At the MACE-MPA-0 (machine-learned potential) level, Ti2NiAu (space group P4mm) (+1.2% biaxial strain in the (100) plane) (remark: without LO-TO splitting) shows a maximum zone-center phonon frequency (no LO-TO splitting) of 282 1/cm. At the r2SCAN+rVV10 level, Sc$_{2}$SeSCl$_{2}$ (space group #25) shows a cell volume per atom of 23.8 Å^3/atom. According to DFT-LDA, Ca$_{2}$HfZrSbP$_{3}$ (space group #6) (4 GPa) has a mean density of states in a window of roughly ±0.2 eV centred on E$_{F}$ of 0.194 states/eV per atom. According to rMS-RPBEl, KYS$_{2}$ (space group #164) has a cell volume per atom of 27.4 Å^3/atom. When KYS2 (R-3m) is measured, the volume is 25.54 Å³/atom (293 K, diffraction). At the DFT (PBEsol) level, Pd4Au4Ge (space group I4/mmm) shows a stiffness matrix element C33 of 195.8 GPa, a stiffness matrix element C44 of 48.23 GPa, a ν$_{VRH}$ of 0.398, a polycrystalline longitudinal sound velocity of 3.874 km/s, a transverse acoustic velocity v$_{T}$ in polycrystalline form of 1.597 km/s and a Debye characteristic temperature from elastic data of 214.6 K. At the HSE12s level, AgIn2 (space group Fm-3m) shows a mean density of states in a window of roughly ±0.2 eV centred on E$_{F}$ of 0.316 states/eV per atom and a mean Fermi speed of 14.83 10⁵ m/s. According to r2SCAN+rVV10, AgNiAu$_{3}$Sn (space group #160) has a mean density of states in a window of roughly ±0.4 eV centred on E$_{F}$ of 0.460 states/eV per atom. At the GLLB-SC level, lithium niobite (LiNbO$_{2}$) (+2% axial strain in the [11-20] direction) shows a theoretical E$_{g}$ (direct) of 2.096 eV. According to DFT (PBEsol), CN (space group #58) (-0.5% axial strain in the [010] direction) has a lowest Γ-point phonon frequency excluding acoustic modes (imaginary reported as negative) of 287.7 1/cm. According to DFT-LDA, Ga$_{2}$AlNP$_{2}$ (space group #44) ((001) in-plane biaxial strain of -3%) has an E(ε) − E(0) of 16.91 meV/atom and a direction-averaged in-plane stress σ$_{ip}$ (positive for tension) of -5.632 GPa. According to rev-vdW-DF2, AuCuAl$_{2}$Se$_{4}$ (space group #82) (+3.38% [100]/[001] shear strain) has a theoretical VBM–CBM gap of 0.42 eV. According to r2SCAN meta-GGA, NbAg$_{2}$ (space group #191) (12 GPa) has a mean density of states in a window of roughly ±0.2 eV centred on E$_{F}$ of 0.263 states/eV per atom and a mean Fermi speed of 5.856 10⁵ m/s. According to PBEsol+D3, In$_{2}$TeSe (space group #160) has a cell volume per atom of 31.6 Å^3/atom. At the HSE06 hybrid DFT level, LaAuSb$_{2}$ (space group #129) (remark: without LO-TO splitting) shows a maximum zone-center phonon frequency (no LO-TO splitting) of 156 1/cm. According to LAK, Co$_{5}$Pd (space group #164) (10 GPa) has a mean density of states in a window of roughly ±0.2 eV centred on E$_{F}$ of 0.668 states/eV per atom, a DOS spin polarization near E$_{F}$ of -63.52 % and a largest single-site spin moment (m$_{max}$) of 1.995 μB. At the HSE06 hybrid DFT level, BaMgPt$_{2}$Zn (space group #119) shows a cell volume per atom of 21.9 Å^3/atom. At the r2SCAN meta-GGA level, titanium ditelluride (TiTe$_{2}$) (space group #227) shows a cell volume per atom of 28.5 Å^3/atom. In experiments on TiTe2 (P-3m1), the volume is 26.76 Å³/atom (diffraction). At the PBEsol+DMFT level, PdPtGe$_{2}$ (space group #31) shows a maximum dynamically screened moment of a d shell in the paramagnetic state of 0.008 μB, a maximum instantaneous local moment of a d shell of 0.777 μB and a quasi-particle mass in units of the bare band mass of 1.009. At the r2SCAN meta-GGA level, GaAlN$_{2}$ (space group #160) shows a unit-cell parameter a of 3.137 Å, a lattice constant c of 15.37 Å, a calculated density of 4.742 g/cm^3, an average nearest-neighbor distance of 1.902 Å, a shortest Al–neighbor distance in the first coordination shell of 1.883 Å and a maximum distance from Al to its first-shell neighbors of 1.906 Å. According to LDA (VWN), TiZnAl (space group #187) (same cell size and shape as TiZnGa) has a theoretical VBM–CBM gap of 0.00 eV. At the HSE06 hybrid DFT level, BaMgAsBr (space group P4/nmm) (-1% biaxial strain in the (110) plane) shows a cell volume per atom of 29.0 Å^3/atom. At the PET-OMat-S (machine-learned potential) level, Ba$_{3}$PtAu$_{2}$P$_{3}$ (space group #155) (remark: without LO-TO splitting) shows a maximum zone-center phonon frequency (no LO-TO splitting) of 287 1/cm. According to vdW-DF3-opt2, NbMo5W2 (space group P-4m2) has a mean density of states in a window of roughly ±0.4 eV centred on E$_{F}$ of 0.678 states/eV per atom. According to WC, GeSi5 (space group Imm2) has a theoretical E$_{g}$ (direct) of 0.943 eV. At the HSE06 hybrid DFT level, Ca$_{2}$MgTe$_{3}$ (space group #164) shows a theoretical VBM–CBM gap of 2.45 eV. At the DFT (PBEsol) level, Ti$_{6}$P (space group #162) shows a compression modulus of 111 GPa. According to HSE06 hybrid DFT, LaPt$_{3}$Al$_{2}$ (space group #191) (+6.75% [0001]/[11-20] shear strain) (remark: without LO-TO splitting) has a maximum zone-center phonon frequency (no LO-TO splitting) of 388 1/cm. At the DD-RSH-CAM level, calcia (CaO) (+1.5% [110]/[001] shear strain) shows a theoretical VBM–CBM gap of 6.96 eV. In experiments on unstrained CaO (rocksalt, Fm-3m), the band gap is 6.9 eV. According to SCAN, chalcopyrite ZGP ((001) in-plane biaxial strain of -0.5%) has a cell volume per atom of 19.7 Å^3/atom. In experiments on unstrained ZnGeP2 (I-42d), the volume is 20.05 Å³/atom (diffraction). According to DFT (PBEsol), lanthanum niobate (LaNbO$_{4}$) (space group #13) has a cell volume per atom of 13.5 Å^3/atom. In the lab, LaNbO4 (C2/c) shows a volume of 13.85 Å³/atom (diffraction). At the HSE06 hybrid DFT level, Cs$_{2}$AlH$_{5}$ (space group #123) shows a cell volume per atom of 19.8 Å^3/atom. According to GW (G0W0 from HSE06), F₆NaRu (space group P312) has a theoretical VBM–CBM gap of 6.44 eV.